Simulation summary

* 2H-MoTe2 (space group No. 194): r2SCAN+rVV10 heat of formation -0.3 eV/atom; vs experiment: MoTe2 (P21/m): formation enthalpy -0.2902 eV/atom (powder, 298.15 K, quoted from O'Hare and Hope)